Simulation summary

| Compound | Space group | System | Theory | Remark | Result | experiment |
|---|---|---|---|---|---|---|
| α-quartz germanium(IV) oxide | P3₂21 | (0001)-oriented surface, 7.6 Å film | AM05 | - | electron affinity (EA) 5.57 eV | - |
| β-tin elemental silicon | I4₁/amd | - | PET-OMat-S (machine-learned potential) | - | volume per atom 15.3 Å³ per atom | Si (Fd-3m): volume = 20.02 Å³/atom (diffraction) |
| B₂PAs | P-4m2 | neutral interstitial P, 32-atom cell, from the pure elements | DFT-LDA | doubtful: it includes the strain energy of another functional's geometry | formation energy E_f 5.65 eV | - |
| orthorhombic molybdenum digermanide | - | (001)-oriented surface, 8.5 Å film | DFT (PBE) | - | theoretical bandgap 0.00 eV | bulk MoGe2 (phase not stated): band gap = 0 eV (metallic, no gap) |